According to r²SCAN, a neutral Zn-site vacancy (V_Zn) (site 2 of 3) in monoclinic ordered Cd0.625Zn0.375Se (No. 8) (32-atom cell) has a calculated widest gap near the Fermi level of 1.295 eV and a calculated gap between filled and empty levels of 0.000 eV.
According to r2SCAN+D3(BJ), scheelite-type scandium vanadate (No. 88) has a calculated widest gap near the Fermi level of 2.777 eV and a calculated gap between filled and empty levels of 2.777 eV. Experiment gives ScVO4 (I41/amd) an optical gap of 3.49 eV (77 K, lowest band of the luminescence excitation spectrum).
At the HSE12s level, rutile-like cobalt(II) dicyanamide shows a calculated widest gap near the Fermi level of 4.787 eV, a calculated gap between filled and empty levels of 4.787 eV and a largest spin moment on one atom of 0.908 μB. In experiments on it, the ordered moment is 2.67 μB (for Co, neutron powder diffraction).
According to HSE06, a neutral O interstitial (O_i) in monoclinic MnSb4Se7 (No. 12) (36-atom cell) (remark: not the ground state; doubtful: the moment doesn't fit the electron count, so bands are partly filled on this k-mesh) has a calculated widest gap near the Fermi level of 0.840 eV, a calculated gap between filled and empty levels of 0.000 eV, a net spin moment of the cell of 13.5 μB and a largest spin moment on one atom of 4.527 μB.
According to HSE06, an Ag substitutional on Sr (Ag_Sr) (6-fold site) in tetragonal tristrontium silicate (Sr3SiO5) (No. 130) (1 in 12) has a calculated widest gap near the Fermi level of 3.419 eV, a calculated gap between filled and empty levels of 1.269 eV, a net spin moment of the cell of 1 μB and a largest spin moment on one atom of 0.399 μB.
According to r²SCAN, a neutral Na-site vacancy (V_Na) (next to 6 Se) in rhombohedral NaZnSeH (No. 166) (32-atom cell) has a calculated widest gap near the Fermi level of 2.794 eV and a calculated gap between filled and empty levels of 0.000 eV.
At the TPSSh level, a neutral Ga vacancy (site 6 of 7) in Ga7P4As3 (Cm) (42-atom cell) (remark: doubtful: the moment doesn't fit the electron count, so bands are partly filled on this k-mesh) shows a calculated widest gap near the Fermi level of 0.837 eV, a calculated gap between filled and empty levels of 0.000 eV, a net spin moment of the cell of 1.5 μB and a largest spin moment on one atom of 0.199 μB.
At the r2SCAN50 level, Ag substituting for Sb in Sb2Se2Te (R-3m) (1 in 14) (remark: doubtful) shows a calculated widest gap near the Fermi level of 1.872 eV and a calculated gap between filled and empty levels of 1.872 eV.
According to HSE06, monoclinic ordered Ge0.3125Si0.6875 (No. 8) has a calculated widest gap near the Fermi level of 1.116 eV and a calculated gap between filled and empty levels of 1.116 eV.
According to LC-ωPBE, tetragonal titanium(IV) sulfide (TiS2) (No. 141) has a calculated widest gap near the Fermi level of 4.790 eV and a calculated gap between filled and empty levels of 4.790 eV. When TiS2 (P-3m1) is measured, the band gap is 0.2 eV (approximate, degenerate semiconductor).
According to HSE06, a F substitutional on N (F_N) in cubic copper(I) nitride (Cu3N) (No. 221) (1 in 8) has a calculated widest gap near the Fermi level of 1.125 eV and a calculated gap between filled and empty levels of 1.125 eV. In the lab, undoped Cu3N (anti-ReO3, Pm-3m) shows an optical gap of 1.92 eV (UV-vis absorption).
At the LDA level, a Sb substitutional on Ga (Sb_Ga) in NaCl-type gallium(III) nitride (1 in 27) (remark: doubtful) shows a calculated widest gap near the Fermi level of 0.204 eV. Experimentally, undoped GaN (2H, P63mc) has a band gap of 3.39 eV (300 K).
At the r2SCAN+rVV10 level, trigonal CdHg3Zn2S6 (No. 156) shows a calculated widest gap near the Fermi level of 0.585 eV and a calculated gap between filled and empty levels of 0.585 eV.
At the r²SCAN level, an As substitutional on S (As_S) (site 2 of 3) in monoclinic Mg2Cd3S3Te2 (No. 8) (1 in 9) shows a calculated widest gap near the Fermi level of 1.123 eV and a calculated gap between filled and empty levels of 0.000 eV.
According to DD-RSH-CAM, a Si substitutional on Sn (Si_Sn) in pyrochlore gadolinium stannate (1 in 8) has a calculated widest gap near the Fermi level of 5.617 eV, a calculated gap between filled and empty levels of 5.617 eV, a net spin moment of the cell of 56 μB and a largest spin moment on one atom of 6.979 μB. Experimentally, undoped Gd2Sn2O7 (Fd-3m) has a band gap of 4.9 eV (experimental value quoted from Pei et al.).
According to r²SCAN, a vanadium substitutional on Ta in orthorhombic tantala (Ta2O5) (No. 59) (25% V) has a calculated widest gap near the Fermi level of 1.813 eV and a calculated gap between filled and empty levels of 1.813 eV. As measured, undoped Ta2O5 (phase not stated) has a band gap of 4.2 eV (300 K).
According to PBE0, a neutral Ba-site vacancy (V_Ba) in hexagonal BaMnCO3F2 (No. 176) (48-atom cell) (remark: doubtful: the cell's symmetry or starting geometry may have kept it from a lower structure) has a calculated widest gap near the Fermi level of 4.338 eV, a calculated gap between filled and empty levels of 0.000 eV and a largest spin moment on one atom of 4.064 μB.
According to HSE06, an Al substitutional on vanadium (Al_V) in orthorhombic TaVO5 (No. 62) (1 in 4) (remark: doubtful: the moment doesn't fit the electron count, so bands are partly filled on this k-mesh) has a calculated widest gap near the Fermi level of 2.670 eV, a calculated gap between filled and empty levels of 0.000 eV, a net spin moment of the cell of 1 μB and a largest spin moment on one atom of 0.261 μB.
At the r²SCAN level, a neutral Sn-site vacancy (V_Sn) in monoclinic Ba2CaSnTe4 (No. 10) (32-atom cell) shows a calculated widest gap near the Fermi level of 1.764 eV and a calculated gap between filled and empty levels of 0.000 eV.
At the HSE06 level, an I substitutional on S (I_S) (site 3 of 3) in a sheet of ordered ZrS1.75Se0.25 (1 in 21) shows a calculated widest gap near the Fermi level of 1.719 eV and a calculated gap between filled and empty levels of 0.000 eV.
According to TASK, Mg2HgZnSe4 (I-42m) has a calculated widest gap near the Fermi level of 2.340 eV and a calculated gap between filled and empty levels of 2.340 eV.
At the DD-r2SCANH level, W substituting for V in MgV2O5 (Cmcm) (1 in 12) shows a calculated widest gap near the Fermi level of 2.169 eV, a calculated gap between filled and empty levels of 0.346 eV, a net spin moment of the cell of 13 μB and a largest spin moment on one atom of 1.111 μB.
According to mTASK, a Zn substitutional on Ga (Zn_Ga) in monoclinic In2GaP3 (No. 4) (1 in 4) has a calculated widest gap near the Fermi level of 2.036 eV and a calculated gap between filled and empty levels of 0.000 eV.
At the HSE06 level, a Pt substitutional on Sn (Pt_Sn) in orthorhombic cadmium orthostannate (1 in 4) shows a calculated widest gap near the Fermi level of 1.678 eV and a calculated gap between filled and empty levels of 1.678 eV.